DFT results

| formula | symmetry | case | method | result | experiment |
|---|---|---|---|---|---|
| RbHS | P21/m | - | SOGGA | calculated minimum direct energy gap 3.027 eV | - |
| Ti2ZrNi4Sb4 | I-42m | - | rev-vdW-DF2 | calculated minimum direct energy gap 1.024 eV | - |
| Cs1 O4 Rb1 Sc2 | P6̄m2 | - | HISS | calculated minimum direct energy gap 5.385 eV | - |
| As1 Cl6 Mg1 Rb1 | P312 | - | DD-PBE0 | calculated minimum direct energy gap 5.880 eV | - |
| InGaAl3P5 | Imm2 | -0.5% biaxial strain in the (001) plane | HSE | calculated minimum direct energy gap 2.314 eV | - |
| Zr3SeS5 | R3 | +1% biaxial strain in the (0001) plane | HSE06+D3 | calculated minimum direct energy gap 2.168 eV; elastic strain energy 2.102 meV/atom; direction-averaged in-plane stress σip (positive for tension) 1.487 GPa | - |
| Br3 Cl1 H3 I2 Y3 | Cm | fixed Ac₃H₃I₂ClBr₃ cell | HISS+SOC | calculated minimum direct energy gap 4.668 eV | - |
| hexagonal lithium iodate | - | +1.6% biaxial strain in (0001), no Poisson relaxation | M06-2X | calculated minimum direct energy gap 8.544 eV | - |
| Br5 Ga1 K4 | I4 | (001) plane strained biaxially by +3% | HSE | calculated minimum direct energy gap 4.470 eV | - |
| Ge1 N4 Si1 Zn2 | Pm | fixed Zn₂SnSiN₄ cell | HSE | calculated minimum direct energy gap 1.649 eV | - |
| Ag2 Be1 Se1 Sn1 Te3 | P1 | - | SCAN+rVV10 | calculated minimum direct energy gap 0.553 eV | - |
| Na1 S1 Te1 Y1 | R3m | - | GGA-PBEsol | calculated minimum direct energy gap 1.952 eV | - |
| 2H-SiC | P63mc | - | DSH | calculated minimum direct energy gap 5.299 eV | SiC (3C, F-43m): smallest direct gap = 6.0 eV (298 K) |
| chalcopyrite silver aluminium selenide | I4̄2d | under 2 GPa pressure | PBEsol+D3(BJ) | calculated minimum direct energy gap 1.246 eV | AgAlSe2 (I-42d) at ambient pressure: band gap = 2.55 eV |
| Al2Ge4O11 | P-1 | - | HSE06+D3(BJ) | calculated minimum direct energy gap 4.321 eV; direction-averaged hole mass mh (harmonic mean) 3.128 m_0; G_VRH 33.92 GPa; Young's modulus (Voigt–Reuss–Hill average) 82.79 GPa; Poisson's ratio (Hill) 0.221 | - |
| ordered Ge₀.₅Si₀.₅C | P4̄m2 | under 8 GPa pressure | GGA-PBEsol | calculated minimum direct energy gap 1.755 eV | - |
| Ga1 In2 N6 Sc3 | P3m1 | +2.25% [11̄00]/[0001] shear strain | HSE | calculated minimum direct energy gap 2.284 eV | - |
| Al3 As2 In1 Sb2 | Cm | (010) plane strained biaxially by +0.8% | r²SCANh | calculated minimum direct energy gap 0.704 eV | - |
| bromine pentafluoride (BrF₅) | Cmc2₁ | under 1.5 GPa pressure | HSE06+D3(BJ) | calculated minimum direct energy gap 5.735 eV | - |
| cadmium germanium nitride (CdGeN₂) | I4̄2d | +1.6% biaxial strain in (001), no Poisson relaxation | DD-r²SCANH | calculated minimum direct energy gap 1.879 eV | - |
| potassium cuprate(III) (KCuO₂) | Cmcm | - | GGA-PBEsol | calculated minimum direct energy gap 1.270 eV | - |
| Ge1 Pb3 S4 | Amm2 | fixed Pb₃SnS₄ cell | r²SCAN0+SOC | calculated minimum direct energy gap 2.066 eV | - |
| Cd3 S1 Se2 | Imm2 | - | r²SCANh | calculated minimum direct energy gap 1.693 eV | - |
| Li3H3N2 | Pm | - | HSE | calculated minimum direct energy gap 3.486 eV | - |